Computed values

Crystal  Symmetry  System  Theory  Calculated bandgap [eV]  measured
Cs4Ca4AsPSb2  Aem2, #39  pressure: 1.5 GPa  PBE0  3.03  -
Os4Al  I4/m, #87  -  DFT-PBEsol  0.00  -
GaAsS4  I-4, #82  -  HISS+SOC  3.58  -
Hf3TiTa4Si4  Amm2, #38  -  DFT-HSE06  0.00  -
Zn2AgS4  Fd-3m  -  HSE12s  0.00  -
Mn3Al2Ge  Cmmm, #65  -  DFT-r2SCAN  0.00  -
Ba3PbO4  Amm2, #38  -  DFT (LDA)  1.79  -
MgGeSbAs  C2, #5  -  MS2  0.69  -
BaZrN2  P4/nmm  +3% uniaxial strain along [001], other dimensions held  DSH  2.45  unstrained BaZrN2 (P4/nmm): band gap 1.97 eV (polycrystal, optical absorption edge)
Na2ThAs2  P-3m1, #164  -  DFT-HSE06  1.78  -
Sb4Te2S  R-3m  -  vdW-DF-cx  0.00  -
CuCN  P6mm, #183  under biaxial strain of -1.2% in the (11-20) plane  DFT-HSE06  3.02  -